compound, space group, system, measured, theory, remark, result
ordered Zr0.25Ti0.75S2, "R-3m, no. 166", -, -, r2SCAN+rVV10, doubtful: the gap is so narrow that the bands may be inverted, conduction-band effective mass 0.53 m_0
inverse Heusler Fe2CoSi, "F-43m, no. 216", -, saturation moment per atom = 1.248 μB (inverse Heusler Xa (Hg2CuTi type)), DFT-PBEsol, -, net magnetic moment μ 1.22 μ_B/atom
YAuAl2, "Cmcm, no. 63", -, -, DFT-PBEsol, -, E_f -0.72 eV/atom
Y3InN, "Pm-3m, no. 221", +0.75% biaxial strain parallel to (001), -, DFT-PBEsol, -, average volume per atom 21.8 Å³ per atom
La4Zn, "I4/mmm, no. 139", -, -, DFT (r2SCAN), -, average volume per atom 32.9 Å³ per atom
K2BiIO6, "Fm-3m, no. 225", -, -, DFT-PBEsol, -, average volume per atom 14.7 Å³ per atom
ZnHg3Te4, R3m, on the lattice of ZnCd3Te4, -, r2SCAN+rVV10, -, theoretical band gap 0.00 eV
HfNbWAl9, Fmm2, -, -, rev-vdW-DF2, -, average volume per atom 15.9 Å³ per atom
Ta2PtAl3, "P3m1, no. 156", -, -, SevenNet-0 (machine-learned potential), doubtful: it relaxed to a cell whose proportions differ from the given one's by over 8%, bulk modulus B_0 141 GPa
Ga3Ge, "Fm-3m, no. 225", -, -, hybrid DFT (HSE06), -, theoretical band gap 0.00 eV
PtPd6Ag, Fm-3m, -, -, SevenNet-l3i5 (machine-learned potential), -, bulk modulus B_0 166 GPa
SrMoSe4, "I4_1/a, no. 88", -, -, PET-OMat-S (machine-learned potential), -, average volume per atom 30.2 Å³ per atom
In2SeBr6, "I4/m, no. 87", -, -, DFT (r2SCAN), -, maximum zone-centre phonon frequency ω_max of the modelled cell 206.2 cm^-1
TaPd3, "R-3m, no. 166", -, -, DFT (r2SCAN), -, density of states within about 0.4 eV of the Fermi energy 1.304 states/eV per atom; maximum zone-centre phonon frequency ω_max of the modelled cell 202.7 cm^-1
AgCuAl2Te4, "I-42m, no. 121", -, -, DFT-PBEsol, without LO-TO splitting, highest Γ-point phonon frequency 336 cm^-1
ScIn2Al, "P4/mmm, no. 123", -, -, HSE12s, -, C33 119.9 GPa; C44 31.88 GPa; ν (Hill average) 0.285; v_L (polycrystal) 4.457 km/s; transverse acoustic velocity v_T in polycrystalline form 2.445 km/s; Θ_D (elastic) 295.0 K